Crystal, Space group, Method, Volume [Å³/atom], observed
BaV2PbO6, "P4/mmm, tetragonal", r²SCAN, 11.9, -
Sc2O3, Pbca, r²SCAN, 11.5, "Sc2O3 (Ia-3): volume = 11.89 Å³/atom (296 K, diffraction)"